Simulation summary

Measurements on bulk NaNO2 (Imm2) find an optical gap of 3.14 eV (293.15 K, optical absorption edge). At the HSE level, the (100) surface of NaNO2 in Imm2 (8.9 Å film) shows a theoretical band gap of 4.20 eV.
At the PBE+D4 level, a (11-20) slab of MgCdSSe in R3m, no. 160 (thickness t = 6.2 Å) (remark: doubtful: it includes the strain energy of another functional's geometry) shows a surface energy of 0.60 J/m2.